Computed values

At the PBE level, BaFe3Pb6 (Cmcm) shows a unit-cell edge length a of 9.086 angstrom, a b-axis length of 27.97 angstrom and a c-axis length of 4.192 angstrom.

According to PBE, PbSiGe2 (P3m1) has a unit-cell edge length a of 4.220 angstrom, a c-axis length of 21.22 angstrom, a density of 5.793 g/cc, a mean NN distance of 2.551 angstrom, a shortest Ge–neighbor distance in the first coordination shell of 2.415 angstrom and a d_max from Ge to its first coordination shell of 2.795 angstrom.

As measured, unstrained RbLaTa2O7 (tetragonal layered perovskite, P4/mmm) has a = 3.881, c = 11.121 Å (powder, X-ray diffraction). According to r2SCAN, RbLaTa2O7 (P4/mmm) (+1% biaxial strain in the (110) plane) has a unit-cell edge length a of 3.889 angstrom, a c-axis length of 11.36 angstrom, a density of 6.752 g/cc, a mean NN distance of 2.116 angstrom, a shortest Ta–neighbor distance in the first coordination shell of 1.791 angstrom and a d_max from Ta to its first coordination shell of 1.992 angstrom.

Experimentally, unstrained HgS (cinnabar, P3121) has a density of 8.19 g/cm³. According to PBEsol, mercuric sulfide (P6_3mc) (uniaxial [11-20] strain of +2%) has a unit-cell edge length a of 4.151 angstrom, a c-axis length of 33.80 angstrom, a density of 7.548 g/cc, a mean NN distance of 2.550 angstrom, a shortest Hg–neighbor distance in the first coordination shell of 2.549 angstrom and a d_max from Hg to its first coordination shell of 2.558 angstrom.

At the PBE level, Pt2NiGe2 (Amm2) (at 7.5 GPa) shows a unit-cell edge length a of 7.518 angstrom, a b-axis length of 3.357 angstrom, a c-axis length of 11.79 angstrom, a density of 13.26 g/cc, a mean NN distance of 2.466 angstrom and a shortest Ge–neighbor distance in the first coordination shell of 2.422 angstrom.

According to PBEsol, PbCaTi2O6 (P4/mmm) (at 8 GPa) has a unit-cell edge length a of 3.829 angstrom, a c-axis length of 7.665 angstrom, a density of 6.487 g/cc and a mean NN distance of 2.061 angstrom.

Measurements on unstrained Al2Se3 (defect wurtzite, P63mc) find a density of 3.91 g/cm³. According to r2SCAN, aluminium selenide (R3) ((0001) biaxial strain, ε = +1.5%) has a unit-cell edge length a of 6.804 angstrom, a c-axis length of 19.14 angstrom, a density of 3.776 g/cc, a mean NN distance of 2.355 angstrom, a shortest Se–neighbor distance in the first coordination shell of 2.283 angstrom and a d_max from Se to its first coordination shell of 2.713 angstrom.

According to PBE, InSc3O6 (R3) ((0001) biaxial strain, ε = +1%) has a unit-cell edge length a of 5.472 angstrom, a c-axis length of 14.38 angstrom, a density of 4.619 g/cc, a mean NN distance of 2.099 angstrom, a shortest Sc–neighbor distance in the first coordination shell of 2.089 angstrom and a d_max from Sc to its first coordination shell of 2.228 angstrom.

At the PBE+U level, Gd6Al23B (I4/mmm) shows a unit-cell edge length a of 9.307 angstrom and a c-axis length of 13.14 angstrom.

Measurements on CuSe2O5 (C2/c) find a = 12.272, b = 4.856, c = 7.975 Å (monoclinic C2/c, powder X-ray diffraction, on the paper's own axes). At the r2SCAN+D3(BJ) level, copper diselenite (C2/c) (remark: not the ground state) shows a unit-cell edge length a of 12.26 angstrom, a b-axis length of 4.907 angstrom, a c-axis length of 7.794 angstrom, a density of 4.621 g/cc, a mean NN distance of 1.732 angstrom and a cell angle beta (conventional cell) of 112.5 deg.

At the PBE+D3(BJ) level, BiSbTe3 (Pmc2_1) shows a unit-cell edge length a of 4.275 angstrom, a b-axis length of 12.13 angstrom, a c-axis length of 12.52 angstrom, a density of 7.298 g/cc, a mean NN distance of 2.960 angstrom and a shortest Sb–neighbor distance in the first coordination shell of 2.863 angstrom.

When GaAs (P63mc) is measured, a = 3.989, c = 6.564 Å (powder). When GaAs (F-43m) is measured, the density is 5.3169 g/cm³ (single crystal, 298 K). According to PBE, wurtzite gallium(III) arsenide has a unit-cell edge length a of 4.052 angstrom, a c-axis length of 6.675 angstrom, a density of 5.062 g/cc and a mean NN distance of 2.485 angstrom.

According to PBE, TiCoSi (P-62m) (-3.6% biaxial strain in the (11-20) plane) has a unit-cell edge length a of 5.912 angstrom, a c-axis length of 3.579 angstrom, a density of 6.006 g/cc, a mean NN distance of 2.365 angstrom, a shortest Ti–neighbor distance in the first coordination shell of 2.502 angstrom and a d_max from Ti to its first coordination shell of 3.191 angstrom.

According to PBE, La4PdNiO8 (C2/m) (remark: not the ground state) has a unit-cell edge length a of 13.42 angstrom, a b-axis length of 3.934 angstrom, a c-axis length of 8.115 angstrom, a density of 6.682 g/cc, a mean NN distance of 2.144 angstrom and a cell angle beta (conventional cell) of 100.2 deg.

At the PBE+U level, GdNi2Si3 (I4/mmm) shows a unit-cell edge length a of 3.947 angstrom and a c-axis length of 23.81 angstrom.

At the r2SCAN+D3(BJ) level, Sb2PI (P3m1) (at 6 GPa) shows a unit-cell edge length a of 3.836 angstrom, a c-axis length of 23.81 angstrom, a density of 6.592 g/cc, a mean NN distance of 2.826 angstrom, a shortest Sb–neighbor distance in the first coordination shell of 2.610 angstrom and a d_max from Sb to its first coordination shell of 3.214 angstrom.

At the PBE level, chalcostibite-type copper antimony diselenide ((010) biaxial strain, ε = -1.2%) shows a unit-cell edge length a of 6.388 angstrom, a b-axis length of 4.082 angstrom, a c-axis length of 14.84 angstrom, a density of 5.892 g/cc, a mean NN distance of 2.470 angstrom and a shortest Se–neighbor distance in the first coordination shell of 2.405 angstrom.

At the PBE level, CuPt-ordered Ga2PAs shows a unit-cell edge length a of 3.977 angstrom, a c-axis length of 19.49 angstrom, a density of 4.578 g/cc, a mean NN distance of 2.411 angstrom, a shortest Ga–neighbor distance in the first coordination shell of 2.385 angstrom and a d_max from Ga to its first coordination shell of 2.484 angstrom.

According to PBEsol, InGaAsP (Pmm2) has a unit-cell edge length a of 4.051 angstrom, a b-axis length of 4.078 angstrom, a c-axis length of 5.801 angstrom, a density of 5.032 g/cc and a mean NN distance of 2.450 angstrom.

At the PBE level, WTiV2O8 (P2/m) shows a unit-cell edge length a of 4.692 angstrom, a b-axis length of 2.905 angstrom, a c-axis length of 9.383 angstrom, a density of 5.993 g/cc, a mean NN distance of 1.939 angstrom and a cell angle beta (conventional cell) of 90.62 deg.

When PbO (P4/nmm) is measured, a = 3.976, c = 5.023 Å (tetragonal) and the density is 9.14 g/cm³ (litharge, printed as specific gravity). According to rev-vdW-DF2, tetragonal lead monoxide has a unit-cell edge length a of 4.033 angstrom, a c-axis length of 5.039 angstrom, a density of 9.046 g/cc, a mean NN distance of 2.341 angstrom, a shortest O–neighbor distance in the first coordination shell of 2.341 angstrom and a d_max from O to its first coordination shell of 2.341 angstrom.

Experimentally, LiZnAs (F-43m) has a = 5.94 Å (C1) and a density of 4.58 g/cm³ (zincblende). At the PBEsol level, Nowotny–Juza lithium zinc arsenide shows a unit-cell edge length a of 5.883 angstrom, a density of 4.804 g/cc and a mean NN distance of 2.547 angstrom.

According to LDA, a two-dimensional (2D) nanosheet of ZrSnTe4 (uniaxially strained by +1.6% along a shortest lattice vector) has a unit-cell edge length a of 3.943 angstrom, a b-axis length of 7.060 angstrom, a mean NN distance of 2.878 angstrom, a distance between the outermost atomic planes of 3.530 angstrom, a shortest Zr–neighbor distance in the first coordination shell of 2.867 angstrom and a d_max from Zr to its first coordination shell of 2.870 angstrom.

At the PBEsol level, Sr2Y2CP2 (P-6m2) (uniaxial [1-100] strain of -1.5%) shows a unit-cell edge length a of 4.096 angstrom, a c-axis length of 12.43 angstrom, a density of 3.880 g/cc, a mean NN distance of 2.714 angstrom, a shortest Y–neighbor distance in the first coordination shell of 2.372 angstrom and a d_max from Y to its first coordination shell of 2.903 angstrom.

Experimentally, SiC (4H, P63mc) at ambient pressure has a = 3.073, c = 10.053 Å (300 K, X-ray diffraction) and a density of 3.21 g/cm³. According to PBE, 4H-silicon carbide (at 15 GPa) has a unit-cell edge length a of 3.031 angstrom, a c-axis length of 9.918 angstrom, a density of 3.376 g/cc, a mean NN distance of 1.855 angstrom, a shortest Si–neighbor distance in the first coordination shell of 1.854 angstrom and a d_max from Si to its first coordination shell of 1.865 angstrom.

At the r2SCAN+rVV10 level, Sn2Ge2SSe3 (Pm) ((001) biaxial strain, ε = +1.5%) shows a unit-cell edge length a of 9.207 angstrom, a b-axis length of 3.975 angstrom, a c-axis length of 11.07 angstrom, a density of 5.340 g/cc, a mean NN distance of 2.585 angstrom and a shortest Ge–neighbor distance in the first coordination shell of 2.414 angstrom.

At the r2SCAN level, Ti2TaNbSi8 (Pm) shows a unit-cell edge length a of 7.081 angstrom, a b-axis length of 3.575 angstrom, a c-axis length of 7.114 angstrom, a density of 5.658 g/cc, a mean NN distance of 2.498 angstrom and a cell angle beta (conventional cell) of 104.4 deg.

According to PBE+D3(BJ), TiMo2ReS8 (P3m1) (+3% biaxial strain in the (0001) plane) has a unit-cell edge length a of 3.291 angstrom, a c-axis length of 23.44 angstrom, a density of 5.155 g/cc, a mean NN distance of 2.420 angstrom, a shortest Re–neighbor distance in the first coordination shell of 2.389 angstrom and a d_max from Re to its first coordination shell of 2.400 angstrom.

At the PBEsol level, SnGe3 (P3m1) (-2.4% uniaxial strain along [0001]) shows a unit-cell edge length a of 4.189 angstrom, a c-axis length of 13.34 angstrom, a density of 5.516 g/cc, a mean NN distance of 2.506 angstrom, a shortest Ge–neighbor distance in the first coordination shell of 2.436 angstrom and a d_max from Ge to its first coordination shell of 2.626 angstrom.

At the PBE level, a sheet of HfTiSe4 (+4% uniaxial strain along a shortest lattice vector) shows a unit-cell edge length a of 3.809 angstrom, a b-axis length of 6.292 angstrom, a mean NN distance of 2.607 angstrom, a distance between the outermost atomic planes of 3.115 angstrom, a shortest Hf–neighbor distance in the first coordination shell of 2.656 angstrom and a d_max from Hf to its first coordination shell of 2.690 angstrom.

At the PBEsol level, Na2ScBiSb (P4/nmm) (at 1.5 GPa) shows a unit-cell edge length a of 4.182 angstrom, a c-axis length of 16.32 angstrom, a density of 4.907 g/cc, a mean NN distance of 2.994 angstrom, a shortest Bi–neighbor distance in the first coordination shell of 2.978 angstrom and a d_max from Bi to its first coordination shell of 3.371 angstrom.

According to PBE, Pr2TiAlO6 (R-3) (uniaxial [0001] strain of +0.5%) has a unit-cell edge length a of 5.474 angstrom, a c-axis length of 13.34 angstrom, a density of 6.514 g/cc, a mean NN distance of 2.032 angstrom, a shortest Pr–neighbor distance in the first coordination shell of 2.475 angstrom and a d_max from Pr to its first coordination shell of 2.475 angstrom.